Compound & Symmetry & Theory & Calculated electronic band gap [eV] & measured \\
\hline
SnCuCsAs₂ & #119 & r2SCAN+rVV10 & 0.0 & - \\
CsCl-type thallium(I) iodide & #221 & hybrid DFT (HSE06) & 2.2 & TlI (Cmcm): band gap 2.87 eV (single crystal, 2 K, polarised reflectance) \\
hexagonal gallium(II) telluride & - & hybrid DFT (HSE06) & 0.9 & GaTe (P63/mmc): smallest direct gap 1.45 eV (film, optical transmission) \\
KIF5(HF2) & Amm2 & G0W0 with spin-orbit coupling & 8.1 & - \\
K2CuVS4 & Fddd & r2SCAN+rVV10 & 1.4 & - \\
Mn₃La₃Ca₂O₁₂ & #1 & r2SCAN+U & 0.0 & - \\
Hg₂Cs₂I₅Br & #1 & hybrid DFT (HSE06) & 3.0 & - \\
rock salt ytterbium monosulfide & #225 & DFT (r2SCAN) & 0.0 & band gap 1.0 eV (approximate value) \\
NbK₂ClF₆ & #42 & hybrid DFT (HSE06) & 4.9 & - \\
BABF & #190 & TASK & 9.2 & optical gap 7.52 eV (UV absorption edge) \\
boron trioxide & #1 & r2SCAN0 & 11.9 & B2O3 (phase not stated): band gap 9.0 eV \\
AlYH₆ & #166 & hybrid DFT (HSE06) & 3.1 & - \\